Formula & Space group & Functional & Remark & Result & experimental value \\
\hline
Cu2I4Mn & I-42m, No. 121 & r2SCAN & - & magnetic moment per atom 0.00 μB per atom & - \\
Au4V & I4/m, No. 87 & PBEsol & not the ground state & near-Fermi-level density of states (DOS, window half-width ≈ 0.2 eV) 0.867 states/eV per atom; DOS spin polarization near E_F 72.25 %; largest local magnetic moment (spin contribution) 1.715 μ_B & ordered moment = 1 μB (for V, pulsed-field magnetization) \\
CaF2 & P4_2/mnm, No. 136 & LDA & - & energy relative to the fluorite phase 105.2 meV/atom & - \\
Pb2TiNbO6 & P4/mmm & CHGNet 0.3.0 (machine-learned potential) & without LO-TO splitting & highest phonon wavenumber at q = 0 (without LO–TO splitting) 435 cm^-1 & - \\